Task: estimate the GGA-PBEsol result for LiPd (P6̄m2, hexagonal) (+1.5% equibiaxial strain in (101̄0)).
Answer: density of states within about 0.2 eV of the Fermi level 0.335 states/eV per atom, mean Fermi velocity 7.375 10⁵ m/s, energy relative to the unstrained cell 2.650 meV/atom and mean in-plane stress, positive in tension 2.254 GPa

Q: What does r2SCAN meta-GGA give for Hf₃Zr₂N₅ (R3̄m, rhombohedral)?
A: The density of states within about 0.2 eV of the Fermi level is 0.323 states/eV per atom.

Q: What does GGA-PBEsol give for AgCu₅Al₂ (R3̄m, rhombohedral)?
A: The density of states within about 0.2 eV of the Fermi level is 0.268 states/eV per atom.

Q: What does DFT-LDA give for beta-H₂CoO₂ (-1.5% equibiaxial strain in (0001)) (remark: doubtful: the average over energy may be far from the value at the Fermi level itself, and can even change the other way)?
A: The density of states within about 0.2 eV of the Fermi level is 0.826 states/eV per atom.

Q: What does GGA-PBE give for MnPtNi₆ (P4/mmm, tetragonal) (external pressure of 20 GPa)?
A: The density of states within about 0.2 eV of the Fermi level is 1.505 states/eV per atom, the spin polarisation near the Fermi level is -27.80 % and the largest spin moment on one atom is 2.986 μB.

Q: What does rev-vdW-DF2 give for dicobalt silicide (P6₃/mmc, hexagonal) (external pressure of 16 GPa)?
A: The density of states within about 0.2 eV of the Fermi level is 0.776 states/eV per atom.

Task: estimate the GGA-PBEsol result for W₃Mo₂ (I4/mmm, tetragonal).
Answer: density of states within about 0.2 eV of the Fermi level 0.524 states/eV per atom, Drude plasma energy (mean over directions) 7.803 eV, Drude plasma energy (in the basal plane) 7.886 eV, Drude plasma energy (along c) 7.634 eV, resistivity times mean free path, ρλ (mean over directions) 7.346 10⁻¹⁶ Ω m² and resistivity times mean free path, ρλ (in the basal plane) 7.230 10⁻¹⁶ Ω m²

Q: What does r2SCAN meta-GGA give for TiCo₂Ni (P4/mmm, tetragonal) (+0.8% equibiaxial strain in (100)) (remark: doubtful)?
A: The density of states within about 0.2 eV of the Fermi level is 0.584 states/eV per atom, the mean Fermi velocity is 2.976 10⁵ m/s, the spin polarisation near the Fermi level is -86.50 % and the largest spin moment on one atom is 1.270 μB.

Task: estimate the GGA-PBEsol result for MoRu (P-6m2) (-3.6% biaxial strain in the (0001) plane, other dimensions held).
Answer: density of states within about 0.2 eV of the Fermi level 0.763 states/eV per atom, mean Fermi velocity 6.030 10⁵ m/s, energy relative to the unstrained cell 96.53 meV/atom and mean in-plane stress, positive in tension -32.52 GPa

Q: What does GGA-PBEsol give for CaTiFe4 (F-43m) (remark: doubtful)?
A: The density of states within about 0.2 eV of the Fermi level is 0.725 states/eV per atom, the spin polarisation near the Fermi level is 19.72 % and the largest spin moment on one atom is 1.707 μB.

Task: estimate the GGA-PBE result for Pd₃Ag₃Sn₂ (Pmm2, orthorhombic) (+1% equibiaxial strain in (001)).
Answer: density of states within about 0.2 eV of the Fermi level 0.393 states/eV per atom and mean in-plane stress, positive in tension 1.120 GPa

Task: estimate the GGA-PBE result for L12 Pt₃Ag.
Answer: density of states within about 0.2 eV of the Fermi level 0.943 states/eV per atom, shear modulus (Hill average) 58.16 GPa, Young's modulus (Hill average) 158.8 GPa, elastic constant C11 240.3 GPa, elastic constant C12 173.2 GPa and elastic constant C44 84.04 GPa

Task: estimate the vdW-DF-C09 result for AgNbP2 (R-3m).
Answer: density of states within about 0.2 eV of the Fermi level 0.366 states/eV per atom and mean Fermi velocity 3.593 10⁵ m/s

Task: estimate the LAK result for tetrataenite (NiFe) (+1.5% uniaxial strain parallel to [001]).
Answer: density of states within about 0.2 eV of the Fermi level 0.594 states/eV per atom, mean Fermi velocity 5.154 10⁵ m/s, spin polarisation near the Fermi level -56.27 % and largest spin moment on one atom 3.019 μB
As measured, unstrained Fe0.5Ni0.5 (alloy, Fm-3m) has an ordered moment of 2.6 μB (for Fe, neutron diffraction and magnetometry).

Q: What does GGA-PBE give for half-Heusler PdMnSb (F-43m)?
A: The density of states within about 0.2 eV of the Fermi level is 0.282 states/eV per atom, the mean Fermi velocity is 8.007 10⁵ m/s, the spin polarisation near the Fermi level is 52.10 % and the largest spin moment on one atom is 4.116 μB.
In the lab, it shows an ordered moment of 3.95 μB (half-Heusler, for Mn, spin moment only, XMCD sum rules).

Q: What does rev-vdW-DF2 give for Bi2SbGaTe6 (Cm) (-0.75% biaxial strain in the (100) plane) (remark: doubtful)?
A: The density of states within about 0.2 eV of the Fermi level is 0.169 states/eV per atom.

Task: estimate the r2SCAN+rVV10 result for double perovskite Ba₂FeWO₆ (Fm3̄m, cubic).
Answer: density of states within about 0.2 eV of the Fermi level 0.208 states/eV per atom, spin polarisation near the Fermi level -100 % and largest spin moment on one atom 3.816 μB
Experiment gives Ba2FeWO6 (I4/m) an ordered moment of 3.49 μB (for Fe, 10 K, neutron powder diffraction).

Q: What does AM05 give for hcp Al (P63/mmc) (at 4.5 GPa)?
A: The density of states within about 0.2 eV of the Fermi level is 0.407 states/eV per atom and the mean Fermi velocity is 14.40 10⁵ m/s.

Q: What does GGA-PBE give for Ga4AsSb3 (P-43m) (remark: doubtful)?
A: The density of states within about 0.2 eV of the Fermi level is 0.019 states/eV per atom.

Q: What does GGA-PBE give for PbZnTe₂ (R3̄m, rhombohedral)?
A: The density of states within about 0.2 eV of the Fermi level is 0.174 states/eV per atom and the mean Fermi velocity is 5.476 10⁵ m/s.

Q: What does GGA-PBEsol give for VWN₂ (Imm2, orthorhombic)?
A: The density of states within about 0.2 eV of the Fermi level is 0.516 states/eV per atom and the mean Fermi velocity is 3.940 10⁵ m/s.

Task: estimate the revTPSS result for PtPdSi₂ (Pmn2₁, orthorhombic) (+2% uniaxial strain parallel to [010]).
Answer: density of states within about 0.2 eV of the Fermi level 0.243 states/eV per atom

Task: estimate the r2SCAN meta-GGA result for rock-salt TmAs (Fm-3m) (remark: doubtful).
Answer: density of states within about 0.2 eV of the Fermi level 2.537 states/eV per atom

Task: estimate the GGA-PBE result for V2N (I41/amd) (+2.25% shear strain between [110] and [001]).
Answer: density of states within about 0.2 eV of the Fermi level 0.882 states/eV per atom

Task: estimate the GGA-PBE result for NbWS₄ (P6̄m2, hexagonal).
Answer: density of states within about 0.2 eV of the Fermi level 0.451 states/eV per atom

Task: estimate the DFT-LDA result for IrPd3Si4 (Pm) (on the lattice of IrNi3Si4).
Answer: density of states within about 0.2 eV of the Fermi level 0.188 states/eV per atom

Task: estimate the rev-vdW-DF2 result for MnBiTe₃ (C2/m, monoclinic) (+4.5% [001]/[010] shear strain) (remark: doubtful).
Answer: density of states within about 0.2 eV of the Fermi level 0.271 states/eV per atom

Q: What does DFT-LDA give for CoAgC2 (Amm2)?
A: The density of states within about 0.2 eV of the Fermi level is 0.554 states/eV per atom and the mean Fermi velocity is 2.742 10⁵ m/s.

Q: What does optB88-vdW give for SnReSe₄ (P6̄m2, hexagonal) (+1.2% [112̄0]/[11̄00] shear strain)?
A: The density of states within about 0.2 eV of the Fermi level is 0.565 states/eV per atom, the energy relative to the unstrained cell is 0.254 meV/atom and the shear stress is 0.281 GPa.

Task: estimate the DFT-LDA result for MoGeC₂ (P3m1, trigonal).
Answer: density of states within about 0.2 eV of the Fermi level 0.423 states/eV per atom

Task: estimate the GGA-PBE result for PtCu5 (P2/m) (on the lattice of PtNi5).
Answer: density of states within about 0.2 eV of the Fermi level 0.330 states/eV per atom

Task: estimate the GGA-PBE result for NiV₂ (Fm3̄m, cubic).
Answer: density of states within about 0.2 eV of the Fermi level 1.790 states/eV per atom